First-principles data

La3Sn4 in Cmcm, ε_[010] = -0.75%, uniaxial by DFT (PBE) → atomic volume 31.3 A^3/atom
ordered Ge0.75Sn0.25 in P-4m2, ε_biax = -1% in the (100) plane by GFN1-xTB (tight binding) → atomic volume 25.8 A^3/atom
rock-salt SnTe in Fm-3m by DFT (PBE) → atomic volume 32.7 A^3/atom; vs experiment: volume = 31.45 Å³/atom (diffraction)
Cd5HgSe6 in P-3m1, under 1 GPa pressure by DFT-LDA → atomic volume 21.7 A^3/atom
InGa2AlP4 in Pm by GFN1-xTB (tight binding) → atomic volume 22.9 A^3/atom
Tb3FeGaS7 in P63 by DFT (PBE) → atomic volume 20.6 A^3/atom; vs experiment: volume = 20.47 Å³/atom (173 K, diffraction)
antiferrodistortive strontium titanium trioxide, ε_[001] = +2%, uniaxial by DFT-LDA → atomic volume 11.6 A^3/atom; vs experiment: unstrained SrTiO3 (I4/mcm): volume = 11.84 Å³/atom (diffraction)
Rb2AgPO4 in P21/m, under 6 GPa pressure by PET-MAD-S 1.6 (machine-learned potential) → atomic volume 15.0 A^3/atom
ordered Ge0.25Si0.75C in P3m1 by DFT (PBEsol) → atomic volume 10.8 A^3/atom
stannite Cu2CdSnTe4, under 1 GPa pressure by DFT-LDA → atomic volume 28.5 A^3/atom
Mg2NiSi2O7 in P-421m by PBE+U → atomic volume 11.9 A^3/atom
B2NP in Cmm2, under 3 GPa pressure by PBE+D3(BJ) → atomic volume 11.6 A^3/atom
MnVAsP in P3m1 by DFT (PBEsol) → atomic volume 13.5 A^3/atom
BiTaTe4 in Pmn21 by CHGNet 0.3.0+D3(BJ) (machine-learned potential) → atomic volume 29.8 A^3/atom
MnZnTe2 in P-6m2 by DFT (PBEsol) → atomic volume 28.0 A^3/atom
Ti2Sn3S5Se5 in P3m1, +1.5% biaxial strain in the (0001) plane by PBE+D3(BJ) → atomic volume 22.8 A^3/atom
pyrite-type platinum diphosphide, ε_biax = -1.5% in the (001) plane by PET-OMat-S (machine-learned potential) → atomic volume 15.4 A^3/atom; vs experiment: unstrained PtP2 (Pa-3): volume = 15.40 Å³/atom (diffraction)
indium(II) telluride in C2/m by PET-OMat-S+D3(BJ) (machine-learned potential) → atomic volume 30.5 A^3/atom; vs experiment: InTe (Fm-3m): volume = 29.22 Å³/atom (diffraction)
rock-salt hafnium(III) nitride by AM05 → atomic volume 11.3 A^3/atom; vs experiment: volume = 11.53 Å³/atom (diffraction)
CaCr4O7 in C2/c by PBE+U → atomic volume 14.4 A^3/atom
AlB3N2P2 in P3m1 by rev-vdW-DF2 → atomic volume 13.6 A^3/atom
arsenic in C2/m by PBE+D3 → atomic volume 20.1 A^3/atom; vs experiment: As (R-3m): volume = 21.52 Å³/atom (299 K, diffraction)
In3B4As7 in Cm, under 2 GPa pressure by r2SCAN+rVV10 → atomic volume 21.5 A^3/atom
lanthanum orthoniobate in I41/a by MACE-MPA-0 (machine-learned potential) → atomic volume 14.5 A^3/atom; vs experiment: LaNbO4 (C2/c): volume = 13.95 Å³/atom (diffraction)